r2SCAN+rVV10 predicts that Ca2PtNi3 (R-3m) has an atomic volume of 16 Å³ per atom. SG4 predicts that KNbSe2 (P63/mmc) has an atomic volume of 22 Å³ per atom. Experiment gives KNbSe2 (P63/mmc) a volume of 22.34 Å³/atom (diffraction). r2SCAN gives Pb4Si7C (Pm) an atomic volume of 24 Å³ per atom. HSE06+D3 gives CIN (R3m) (P = 2 GPa) an atomic volume of 23 Å³ per atom. r2SCAN+D3(BJ) gives C6H5I2N (P212121) ((010) biaxial strain, ε = +1%) an atomic volume of 15 Å³ per atom. Experiment gives unstrained C6H5I2N (P212121) a volume of 14.58 Å³/atom (200 K, diffraction). LDA predicts that alpha-cesium lead bromide ([110] axis strained uniaxially by +1%) has an atomic volume of 39 Å³ per atom. Measurements on unstrained CsPbBr3 (Pm-3m) find a volume of 40.45 Å³/atom (diffraction). SevenNet-l3i5 (machine-learned potential) gives HfPdCu (I4mm) an atomic volume of 16 Å³ per atom. HSE06 gives Cs2PdS2 (Cmc21) an atomic volume of 30 Å³ per atom. r2SCAN gives ZrSiC2 (P-4m2) an atomic volume of 13 Å³ per atom. r2SCAN+D3(BJ) gives Ni2Se3S (C2/m) (C2/m order with 42% unlike pairs) an atomic volume of 17 Å³ per atom. PBEsol predicts that ordered Mo0.5W0.5TlO4 (Pmmm) has an atomic volume of 13 Å³ per atom. PBEsol predicts that Ag9InSn2 (P-6m2) ((0001) biaxial strain, ε = +3%) has an atomic volume of 19 Å³ per atom. r2SCAN+D3(BJ) gives 1T-tungsten diselenide (P-3m1) an atomic volume of 21 Å³ per atom. Measurements on WSe2 (P63/mmc) find a volume of 20.15 Å³/atom (diffraction). r2SCAN+D3(BJ) predicts that C5H9NO3S (P1) (P = 3 GPa) has an atomic volume of 8 Å³ per atom. Experiment gives C5H9NO3S (P1) at ambient pressure a volume of 9.70 Å³/atom (298 K, diffraction). r2SCAN predicts that CrPd5Te (P4/mmm) (at 4 GPa) has an atomic volume of 16 Å³ per atom. r2SCAN gives YPt3B2 (P6/mmm) an atomic volume of 14 Å³ per atom. r2SCAN gives ordered Hf0.5Ti0.5Ir2Zn (I-4m2) ((001) biaxial strain, ε = -0.8%) an atomic volume of 15 Å³ per atom. HSE06 gives Fe3Co3Ni2 (Immm) an atomic volume of 12 Å³ per atom. r2SCAN predicts that RuNi4Al5 (P4/mmm) (+0.75% uniaxial strain along [001]) has an atomic volume of 12 Å³ per atom. PET-MAD-S 1.6 (machine-learned potential) predicts that SbAl4BAs6 (P3m1) has an atomic volume of 23 Å³ per atom. SOGGA predicts that HfZrMoN2 (Cm) has an atomic volume of 13 Å³ per atom. r2SCAN predicts that Ba2LiAg3In4 (P-4m2) has an atomic volume of 27 Å³ per atom. PBEsol gives NaCuSe (Cmme) ((001) biaxial strain, ε = -2%) an atomic volume of 24 Å³ per atom. Measurements on unstrained NaCuSe (P4/nmm) find a volume of 19.11 Å³/atom (diffraction). PBEsol gives NaBeAs (P63/mmc) ((10-10) biaxial strain, ε = -2%) an atomic volume of 18 Å³ per atom. In the lab, unstrained NaBeAs (P63/mmc) shows a volume of 18.85 Å³/atom (diffraction). SG4 gives ordered GeSe0.25Te0.75 (Cm) ((001) biaxial strain, ε = -1.2%) an atomic volume of 24 Å³ per atom. PET-OMat-S (machine-learned potential) predicts that Hf3IrPdIn3 (P-6) ((11-20) biaxial strain, ε = -1%) has an atomic volume of 20 Å³ per atom. r2SCAN predicts that In5N2Sb3 (Imm2) ([010] axis strained uniaxially by -1.6%) has an atomic volume of 24 Å³ per atom. r2SCAN+D3(BJ) gives C4H20Cl6Ir2O6 (P-1) an atomic volume of 11 Å³ per atom. r2SCAN+SOC gives Nb2TiSiC4 (P3m1) an atomic volume of 13 Å³ per atom. r2SCAN gives ScAgNiGa (P63mc) an atomic volume of 16 Å³ per atom. HSE03+SOC predicts that Sc3HfZn4 (P4/mmm) has an atomic volume of 19 Å³ per atom. r2SCAN gives SrCaMg2Zn2Ge4 (C222) an atomic volume of 21 Å³ per atom.